| Crystal | Symmetry | System | measured | Method | Remark | Result |
|---|---|---|---|---|---|---|
| Sn4AuIr | #123 | - | - | DFT (LDA) | - | calculated bandgap 0.0 eV |
| AlScMg2 | #123 | - | - | r²SCAN+SOC | - | formation energy per atom -0.2 eV/atom |
| Ga4InN2As3 | #160 | - | - | DFT (PBEsol) | - | volume per atom 19 A^3/atom |
| Cs2BaSrF6 | Fm-3m | - | - | PET-MAD-S 1.6 (machine-learned potential) | - | highest Γ-point phonon frequency of the simulation cell 430.3 cm⁻¹ |
| InRhCuHf | #216 | - | - | DFT (r2SCAN) | without LO-TO splitting | top zone-centre optical mode 170 cm⁻¹ |
| CaSiTeO6 | #188 | +3% uniaxial strain along [0001] | - | DFT (PBEsol) | - | static k value 10 |
| VPtGa | P63/mmc | - | - | hybrid DFT (HSE06) | not the ground state; doubtful | elastic constant C33 251.0 GPa; elastic constant C44 19.79 GPa; polycrystalline Poisson's ratio ν (Hill average) 0.383; polycrystalline longitudinal sound velocity 4.653 km s⁻¹; transverse elastic wave velocity in the polycrystal 2.024 km s⁻¹; elastic-constant Debye temperature T_D 280.0 K |
| IrGa | P63/mmc | - | IrGa (Pm-3m): volume 13.55 Å³/atom (diffraction) | MS1 | - | volume per atom 16 A^3/atom |
| Mg2Cd3S3Se2 | R3m | - | - | OFR2 | - | calculated bandgap 1.1 eV |
| In2AlCo4Ge | #47 | - | - | DFT (r2SCAN) | - | formation energy per atom 0.0 eV/atom |
| GaInSr | #156 | - | - | hybrid DFT (HSE06) | doubtful: it relaxed to a cell whose proportions differ from the given one's by over 8% | bulk modulus 38 GPa |
| Bi2Sn3Sb6 | R3m | - | - | r²SCAN+SOC | - | calculated bandgap 0.0 eV |
| Hg4SeTe3 | #166 | - | - | SevenNet-0 (machine-learned potential) | without LO-TO splitting | top zone-centre optical mode 105 cm⁻¹ |
| NbTa4 | #166 | - | - | hybrid DFT (HSE06) | - | lowest zone-centre optic mode frequency (negative when imaginary) 98.16 cm⁻¹ |
| AlTiRu | #107 | - | - | TM | - | average DOS within approximately ±0.2 eV of the Fermi level 0.790 states/eV per atom; mean Fermi speed 2.078 10⁵ m/s; near-E_F spin polarization -2.13 %; maximum local spin moment 0.468 Bohr magnetons |
| Sr4Ir4AlSnSi2 | I4mm | - | - | hybrid DFT (HSE06) | - | calculated bandgap 0.0 eV |
| CuSnAsSe | R3m | on the lattice of CuGeAsSe | - | DFT (PBEsol) | - | lowest zone-centre optic mode frequency (negative when imaginary) 20.20 cm⁻¹ |
| AlBNP | #156 | +1.5% biaxial strain in the (0001) plane, other dimensions held | - | DFT (r2SCAN) | - | calculated E_g^dir 1.630 eV |
| CuAuCs4As2 | #12 | - | - | r²SCAN+D3(BJ)-ATM | - | lowest zone-centre optic mode frequency (negative when imaginary) 36.59 cm⁻¹ |
| TiSi4C5 | #82 | - | - | LAK | doubtful: it includes the strain energy of another functional's geometry | formation energy per atom -0.2 eV/atom |
| InCuBeSe3 | #8 | on the lattice of BeCuGaSe3 | - | hybrid DFT (HSE06) | - | calculated E_g^dir 1.699 eV |
| B2 HfCo | #221 | on the lattice of CoIn | - | optPBE-vdW | - | average DOS within approximately ±0.2 eV of the Fermi level 1.111 states/eV per atom; mean Fermi speed 3.700 10⁵ m/s; near-E_F spin polarization -14.38 %; maximum local spin moment 0.498 Bohr magnetons |
| GaNi2Sc2 | #71 | on the lattice of Sc2Ni2Si | - | DFT (r2SCAN) | doubtful: the average over energy may be far from the value at the Fermi level itself, and can even change the other way | average DOS within approximately ±0.2 eV of the Fermi level 0.701 states/eV per atom |
| NiCu5Pt2 | #139 | +2% biaxial strain in the (100) plane | - | EAM (force field) | - | ΔE vs. the undeformed cell 7.713 meV/atom; ⟨σ_∥⟩ (tension positive) 5.047 GPa |